DFT results

GW (G0W0 from PBE) run on Cl4 Cu1 Ga1 in #65, at 6 GPa finished: computed minimum direct energy gap = 1.203 eV
GW (G0W0 from LDA) run on CdZrCSe in P3m1 finished: computed minimum direct energy gap = 1.643 eV
HSE06@PBE run on Au1 Cl6 Cs2 Na1 in #139, at 6 GPa finished: computed minimum direct energy gap = 1.629 eV
DFT (LDA) run on Cl6 In2 Sc1 Tl1 in #225, at 8 GPa finished: computed minimum direct energy gap = 1.247 eV
RPBE+D3 run on Ga3 In1 S4 in #156 finished: computed minimum direct energy gap = 1.415 eV
RPBE run on β-quartz SiO2 finished: computed minimum direct energy gap = 5.979 eV [experiment: SiO2 (P42/mnm): optical gap 8.75 eV (single crystal, 290 K, optical absorption threshold)]
DFT-PBEsol run on chalcopyrite MgSiN2 finished: computed minimum direct energy gap = 3.573 eV [experiment: MgSiN2 (Pna21): smallest direct gap 6.35 eV (film, optical transmittance)]
PBEsol+D3(BJ) run on Ga2 Ge4 O11 in #2, on the lattice of In2Ge4O11 finished: computed minimum direct energy gap = 1.564 eV
DFT (r2SCAN) run on Al1 As2 Ga4 In1 P4 in #8, -2% biaxial strain in the (100) plane finished: computed minimum direct energy gap = 1.806 eV
HSEsol run on Cd1 Hg1 Se2 in #160, -1% biaxial strain in the (0001) plane finished: computed minimum direct energy gap = 0.418 eV
GW (G0W0 from PBE) run on fluorite TiO2 finished: computed minimum direct energy gap = 2.872 eV [experiment: TiO2 (anatase, I41/amd): smallest direct gap 3.98 eV (experiment quoted from earlier work)]
DFT (r2SCAN) run on Pb4 S1 Se3 in #123, -4.5% uniaxial strain along [001] finished: computed minimum direct energy gap = 0.412 eV
HSE03 run on As2 K1 Mg2 Na1 in #99, +3% biaxial strain in the (100) plane, other dimensions held finished: computed minimum direct energy gap = 1.273 eV
HSE06@PBE run on Mg1 O4 Zn3 in #156, +0.5% biaxial strain in the (0001) plane finished: computed minimum direct energy gap = 2.992 eV [experiment: Mg1 O4 Zn3 (alloy, P63mc): band gap 3.83 eV (film, optical absorption)]
AM05 run on perovskite HgTiO3 in #167 finished: computed minimum direct energy gap = 1.388 eV
HSE06@PBE run on Cd1 Se1 in #216, on the lattice of CdS finished: computed minimum direct energy gap = 1.692 eV [experiment: unstrained Cd1 Se1 (zincblende, F-43m): band gap 1.7 eV (300 K)]
PBE+D3(BJ) run on H2 Li1 N1 in #56 finished: computed minimum direct energy gap = 3.270 eV
DFT-PBEsol run on O6 Ti1 Zr2 in #164 finished: computed minimum direct energy gap = 1.998 eV
HSE06@PBE run on Al2 As3 Ga2 P1 in #8 finished: computed minimum direct energy gap = 1.608 eV
DFT (LDA) run on Mg3 O5 Zn2 in #166, +3% uniaxial strain along [0001] finished: computed minimum direct energy gap = 1.870 eV
DFT-PBE run on cubic LaAlO3, +3% uniaxial strain along [110], other dimensions held finished: computed minimum direct energy gap = 3.357 eV [experiment: unstrained LaAlO3 (R-3c): band gap 5.6 eV (single crystal, optical measurement)]
DFT-PBE run on Ba2SrTi3O9 in Cmmm finished: computed minimum direct energy gap = 1.880 eV
GW (G0W0 from LDA) run on Hf1 O4 Ti1 in #123 finished: computed minimum direct energy gap = 2.821 eV
HSE06@PBE run on Si3GeO8 in Cmmm finished: computed minimum direct energy gap = 5.556 eV